A freestanding sheet of Ge<sub>2</sub>SSe (isotropic in-plane strain of +0.5%) was studied in PBEsol, where its wavenumber of the lowest-lying optical phonon at the Brillouin zone centre (negative if imaginary) equals 74.68 cm⁻¹. ScGaO3 [C2/m] was studied in RPBE (remark: doubtful: it includes the strain energy of another functional's geometry), where its formation enthalpy equals -2.61 eV per atom. hexagonal WMoSe<sub>4</sub> [P-6m2] (under biaxial strain of +3% in the (0001) plane) was studied in vdW-DF-cx, where its calculated E<sub>g</sub>^dir equals 1.067 eV. Experiment gives unstrained WMoSe4 (alloy, P63/mmc) a smallest direct gap of 1.6 eV (80 K, reflectance). Within PBEsol, tetragonal Sr<sub>2</sub>FeO<sub>3</sub>Cl [P4/nmm] (FM state) (remark: doubtful) is found to have a DOS within ~0.4 eV of E<sub>F</sub> of 0.281 states/eV per atom and a spin polarization near the Fermi level of -57.49 %.